ordered In0.5Al0.5N (P3m1)
functional: r2SCAN0
calculated band gap: 3.1 eV
observed: In0.5Al0.5N (alloy, wurtzite, P63mc): optical gap = 2.56 eV (film, sputtered on sapphire, degenerate n-type 10^20-10^21 cm-3, Burstein-Moss shifted)

CsCl-type YCu
functional: DFT (PBEsol)
formation energy: -0.2 eV/atom
observed: formation enthalpy = -39 kJ/mol, or -0.2 eV/atom